HSE06@PBE gives a neutral S monovacancy (V_S) (site 2 of 3) in a sheet of ordered WSe0.25S1.75 (36-atom supercell) a calculated maximum gap around the Fermi energy of 1.943 eV and a calculated HOMO-LUMO gap of 1.943 eV.
PBEsol predicts that the (110) surface of SnS (space group Pnma) (5.6 Å film) has an IP of 5.17 eV. In experiments on SnS (Pnma), the ionisation energy is 4.71 eV (single crystal, 300 K, XPS).
PBE+D3(BJ) gives an isolated sheet of monoclinic Hf3TaSSe7 (space group Cm) (layer count 2) a nearest-neighbor distance averaged over all atoms of 2.585 Å, a separation of the outermost nuclei along the surface normal of 9.330 Å and an average spacing between neighboring layers of 6.072 Å.
PBEsol gives rhombohedral Hf3ZrMo2N6 (space group R3) a N(E) within ~0.4 eV of E_F of 0.428 states/eV per atom.
r2SCAN predicts that a neutral N monovacancy (V_N) (site 4 of 8) in trigonal In4Ga3AlN8 (space group P3m1) (48-atom supercell) has an average outward movement of the atoms coordinating the defect site of -0.053 Å and a largest displacement magnitude among host-lattice atoms of 0.214 Å.
PBEsol predicts that monoclinic ordered Ge0.75Si0.25O2 (space group C2/m) has an average distance from Ge to its 6 nearest neighbors of 1.889 Å.
PBEsol gives Ge-site Ga (Ga_Ge) (site 2 of 2) in tetragonal HfZrGe2O8 (space group I-4) (12.5% Ga doping) a net spin magnetisation per cell of 0.998 μ_B and a max. atomic spin moment m_s of 0.085 μ_B.
PBE0@PBE predicts that monoclinic Mg3Cd3Se4S2 (space group Cm) has a calculated band-gap energy of 3.03 eV.
PBEsol gives tetragonal LuB2C2 (space group P4/mbm) an incompressibility of 194 GPa.
PBE gives the monoclinic zinc metasilicate (100) surface (space group C2/m) (film 11.8 angstroms in thickness) a nearest-neighbor distance averaged over all atoms of 1.824 Å, a film thickness measured between the outermost atomic centers of 11.20 Å and a min. internuclear distance of 1.654 Å.
PBE gives cubic ordered Zn0.75Cd0.25Te (space group P-43m) a highest Gamma-point phonon wavenumber of the calculated cell of 167.0 cm^-1 and an energy of mixing ΔE_mix (reference states: CdTe and ZnTe, both in space group F-43m) of 9.603 meV atom⁻¹.
PBE gives B20 nickel monosilicide a N(E) within ~0.4 eV of E_F of 0.355 states/eV per atom.
PBEsol predicts that a neutral Pb self-interstitial (Pb_i) in tetragonal BaPbTi2O6 (space group P4mm) (30-atom host supercell, chemical potentials taken from the elemental phases) has a ΔE_f of 7.25 eV.
PBE predicts that 2H-SiC (space group P63mc) has a mean atomic volume of 10.5 Å³/atom. In the lab, SiC (P63mc) shows a volume of 10.34 Å³/atom (diffraction).
LDA gives the neutral H interstitial (H_i) in zinc blende ZnS (32-atom host supercell, chemical potentials taken from the elemental phases) a ΔE_f of 2.34 eV.
PBE+D3(BJ) predicts that monoclinic Hf2TiS6 (space group C2/m) has a calculated smallest valence-to-conduction band gap at the same k-point of 0.333 eV.
PBE+D3(BJ) gives a sheet of ScNbS2Se2 (space group C2/m) (2 layers) a work function of 5.76 eV.
EAM (force field) gives rhombohedral NiAgAl2 (space group R3m) (remark: doubtful: it relaxed to a cell whose proportions differ from the given one's by over 8%) a lowest zone-center optical phonon frequency (negative if imaginary) of 73.45 cm^-1.
PBEsol gives the (11-20) surface of HfSiC2 (space group R3m) (6.6 Å film) a surface energy of 1.71 J m⁻².
PBE predicts that a neutral Te monovacancy (V_Te) in a sheet of HfTaS2Te2 (36-atom supercell) (remark: doubtful) has a N(E) within ~0.4 eV of E_F of 0.416 states/eV per atom.
PET-OMAD-S (machine-learned potential) gives the rhombohedral ordered Sc0.5In0.5N (11-20) surface (space group R-3m) (film 8.1 angstroms in thickness) a surface energy of 2.17 J m⁻².
revPBE gives tetragonal ordered Hf0.875Zr0.125C (space group P4/mmm) a N(E) within ~0.4 eV of E_F of 0.143 states/eV per atom.
MACE-MPA-0 (machine-learned potential) predicts that a neutral Mg monovacancy (V_Mg) in rhombohedral ordered Mg0.5Zn0.5O (space group R-3m) (-1.6% equibiaxial strain in (0001) ∥ cubic {111}, supercell size: 28 atoms, pure elemental reservoirs) has a ΔE_f of 6.01 eV.
r2SCAN+D3(BJ) gives WMoS2Se2 (space group Cm) a hole effective mass m_h* harmonically averaged over directions of 0.815 m_e.
r2SCAN gives N-site C (C_N) (next to 4 Ga) in monoclinic Ga3AlN2P2 (space group Cm) (1/8 substitution) an a of 11.63 Å, a cell parameter along the b axis of 3.452 Å, a unit-cell edge length c of 6.194 Å, an average distance from the dopant site to its 4 nearest neighbors of 1.989 Å and a ΔV/V (per-atom volumes) of 0.171 %.
PBE gives V2Te3 (space group R-3) a magnetic moment per atom of 0.81 μB per atom.
HSE03 predicts that rhombohedral In5P2AsSb2 (space group R3m) has a calculated band-gap energy of 0.00 eV.
r2SCAN+D3(BJ) gives Sn3S2Se4 (space group Cm) an average distance from Sn to its 6 nearest neighbors of 2.665 Å.
r2SCAN gives rhombohedral NaLiNb2O6 (space group R3) an a of 5.338 Å and a unit-cell edge length c of 13.87 Å.
EAM (force field) predicts that AgCu6 (space group C2/m) has a lowest zone-center optical phonon frequency (negative if imaginary) of 101.4 cm^-1.
LDA predicts that the neutral Li interstitial (Li_i) in rhombohedral Si2CGe (space group R3m) (32-atom supercell) has a largest displacement magnitude among host-lattice atoms of 0.096 Å.
PBEsol gives a neutral Sb self-interstitial (Sb_i) in trigonal Ga2AlP2Sb (space group P3m1) (24-atom supercell) a largest displacement magnitude among host-lattice atoms of 1.578 Å.